SbScSe2Te (space group R3m, No. 160) by optB88-vdW (remark: without LO-TO splitting) => maximum zone-center phonon frequency (no LO-TO splitting) 245 cm^-1
Ag3Mg (space group Cmmm, No. 65) by PET-OMAD-S (machine-learned potential) (remark: without LO-TO splitting) => maximum zone-center phonon frequency (no LO-TO splitting) 236 cm^-1
FeMoPSb (space group P3m1, No. 156) by MACE-MPA-0 (machine-learned potential) (remark: without LO-TO splitting) => maximum zone-center phonon frequency (no LO-TO splitting) 304 cm^-1
CdCl2-type Cl2Ni (space group R-3m, No. 166), under biaxial strain of -4.5% in the (0001) plane, other dimensions fixed by PBE+D3(BJ) (remark: without LO-TO splitting) => maximum zone-center phonon frequency (no LO-TO splitting) 277 cm^-1
α-Sn (space group Fd-3m, No. 227), P = 6 GPa by RPBE (remark: without LO-TO splitting) => maximum zone-center phonon frequency (no LO-TO splitting) 203 cm^-1; vs experiment: Sn (alpha-Sn, diamond structure, Fd-3m): highest zone-centre phonon 197 cm⁻¹ (film, Raman spectroscopy)
ordered W0.5Mo0.5Se1.5Te0.5 (space group P3m1, No. 156), [1-100] axis strained by -2.25%, remaining dimensions unchanged by PET-OMat-S+D3(BJ) (machine-learned potential) (remark: without LO-TO splitting) => maximum zone-center phonon frequency (no LO-TO splitting) 345 cm^-1
NiO (space group P4_2/mmc, No. 131) by GGA-PBE (remark: without LO-TO splitting) => maximum zone-center phonon frequency (no LO-TO splitting) 646 cm^-1; vs experiment: NiO (R-3m): highest zone-centre phonon 398.6 cm⁻¹ (295 K, infrared reflectivity)
ordered Mg0.25Hg0.25Zn0.5Te (space group P-4m2, No. 115), [100] axis strained by -2.25%, remaining dimensions unchanged by GGA-PBE (remark: without LO-TO splitting) => maximum zone-center phonon frequency (no LO-TO splitting) 278 cm^-1
cubic F2Sr (space group Fm-3m, No. 225), (110) biaxial strain, ε = +1% by GGA-PBEsol (remark: without LO-TO splitting) => maximum zone-center phonon frequency (no LO-TO splitting) 283 cm^-1; vs experiment: unstrained F2Sr (fluorite, Fm-3m): highest zone-centre phonon 383 cm⁻¹ (300 K)
Na2Pt (space group P6_3/mmc, No. 194), (10-10) biaxial strain, ε = +1% by DFT-LDA (remark: without LO-TO splitting) => maximum zone-center phonon frequency (no LO-TO splitting) 243 cm^-1
AsBaNbO6 (space group P312, No. 149) by MACE-MPA-0 (machine-learned potential) (remark: without LO-TO splitting) => maximum zone-center phonon frequency (no LO-TO splitting) 708 cm^-1
ordered Si0.5Ge0.5 (space group R-3m, No. 166) by GGA-PBEsol (remark: without LO-TO splitting) => maximum zone-center phonon frequency (no LO-TO splitting) 481 cm^-1; vs experiment: Si0.5Ge0.5 (diamond-type random alloy, Fd-3m): highest zone-centre phonon 490 cm⁻¹ (film, 300 K, Raman scattering)
γ-CuTi-type AgZr by EAM (force field) (remark: doubtful: it relaxed to a cell whose proportions differ from the given one's by over 8%; without LO-TO splitting) => maximum zone-center phonon frequency (no LO-TO splitting) 193 cm^-1
hexagonal GaP, (10-10) biaxial strain, ε = +2% by DFT-LDA (remark: without LO-TO splitting) => maximum zone-center phonon frequency (no LO-TO splitting) 365 cm^-1; vs experiment: unstrained GaP (zinc blende, F-43m): highest zone-centre phonon 367 cm⁻¹ (Raman spectroscopy)
IrRu11 (space group Pmm2, No. 25) by SevenNet-l3i5 (machine-learned potential) (remark: without LO-TO splitting) => maximum zone-center phonon frequency (no LO-TO splitting) 233 cm^-1
ordered AlP0.5As0.5 (space group R3m, No. 160) by GGA-PBE (remark: without LO-TO splitting) => maximum zone-center phonon frequency (no LO-TO splitting) 408 cm^-1
BiCa3P (space group Pm-3m, No. 221) by PET-OMat-S (machine-learned potential) (remark: without LO-TO splitting) => maximum zone-center phonon frequency (no LO-TO splitting) 344 cm^-1
BaCa2S3 (space group P-3m1), on the lattice of BaSr2S3 by GGA-PBEsol (remark: without LO-TO splitting) => maximum zone-center phonon frequency (no LO-TO splitting) 265 cm^-1
Ga2BP3 (space group Imm2) by GGA-PBEsol (remark: without LO-TO splitting) => maximum zone-center phonon frequency (no LO-TO splitting) 696 cm^-1
Au2BaSe2 (space group I4/mmm, No. 139) by PET-OMat-S (machine-learned potential) (remark: without LO-TO splitting) => maximum zone-center phonon frequency (no LO-TO splitting) 146 cm^-1
Cl4Ti (space group P2/c, No. 13), constrained to the ZrCl4 lattice by PBE+D3(BJ) (remark: without LO-TO splitting) => maximum zone-center phonon frequency (no LO-TO splitting) 437 cm^-1
Ge2SSe, sheet, +4% uniaxial strain along a shortest lattice vector, other dimensions held by CHGNet 0.3.0 (machine-learned potential) (remark: doubtful: it relaxed to a cell whose proportions differ from the given one's by over 8%; without LO-TO splitting) => maximum zone-center phonon frequency (no LO-TO splitting) 233 cm^-1
ordered Ta0.5Nb0.5W (space group Pmmm, No. 47) by PET-MAD-S 1.6 (machine-learned potential) (remark: without LO-TO splitting) => maximum zone-center phonon frequency (no LO-TO splitting) 216 cm^-1
ordered Sn0.25Si0.75 (space group R3m, No. 160), constrained to the GeSi3 lattice by GGA-PBE (remark: without LO-TO splitting) => maximum zone-center phonon frequency (no LO-TO splitting) 521 cm^-1